First-principles data

Ga4In2PSb5 (P3m1, no. 156), biaxially strained by -2.4% in the (11-20) plane by r2SCAN meta-GGA -> average volume per atom 29 Å3/atom
InAl4AsSb4 (R3m), -1.5% uniaxial strain along [11-20] by DFT (PBEsol) -> average volume per atom 29 Å3/atom
InSnSb (F-43m) by HISS+SOC -> average volume per atom 30 Å3/atom
Cs2RbAsF6 (Fm-3m, no. 225), under uniaxial strain of +1.6% in the [110] direction by PET-MAD-S 1.6 (machine-learned potential) -> average volume per atom 21 Å3/atom
AgFeO2 (I-42d) by r2SCAN meta-GGA -> average volume per atom 14 Å3/atom [expt.: AgFeO2 (R-3m): volume 12.39 Å³/atom (diffraction)]
GaAl2P3 (P3m1), -2.4% uniaxial strain along [0001] by PET-OMAD-S+D3(BJ) (machine-learned potential) -> average volume per atom 20 Å3/atom
ordered In0.25Ga0.25Al0.5N (R-3m, no. 166) by r2SCAN meta-GGA -> average volume per atom 10 Å3/atom
CaZrNb2B8 (Immm) by BEEF-vdW -> average volume per atom 10 Å3/atom